Computed values

At the HISS level, trigonal InGa2N2As (space group No. 156) (+3.6% biaxial strain in the (10-10) plane) shows a computed band gap Eg of 0.00 eV.
According to DD-PBE0+SOC, orthorhombic BaPbLu4O8 (space group No. 38) (+1.5% biaxial strain in the (001) plane) has a computed band gap Eg of 4.45 eV.
At the r2SCAN level, monoclinic MnRuP4 (space group No. 10) shows a computed band gap Eg of 0.00 eV.
When unstrained Ba2Bi3 (Immm) is measured, the band gap is 0 eV (a metal, no gap). According to v2-sregTM, orthorhombic Ba2Bi3 (space group No. 71) (+2% biaxial strain in the (001) plane) has a computed band gap Eg of 0.00 eV.
According to HSE06, hexagonal MoN2 (space group No. 187) has a computed band gap Eg of 1.26 eV.
At the PBEsol level, rhombohedral MgCd6SeTe6 (space group No. 160) shows a computed band gap Eg of 0.70 eV.
According to HISS, hexagonal AlTiSiN (space group No. 186) has a computed band gap Eg of 0.00 eV.
At the PBEsol level, monoclinic BaAg2SnS2Se2 (space group No. 5) (+1% biaxial strain in the (001) plane) (remark: doubtful: the gap is so narrow that the bands may be crossed or inverted) shows a computed band gap Eg of 0.12 eV.
According to HSE06, rhombohedral GaIn6P2As5 (space group No. 160) has a computed band gap Eg of 0.54 eV.
According to HSE06+D3(BJ), monoclinic WSeTe (space group No. 12) (-2% biaxial strain in the (100) plane) has a computed band gap Eg of 0.00 eV.
According to rVV10, monoclinic Hf2TiS3Se2Te (space group No. 8) has a computed band gap Eg of 0.00 eV.
According to HSE06, monoclinic Ba3Sr3S2Se4 (space group No. 8) has a computed band gap Eg of 2.96 eV.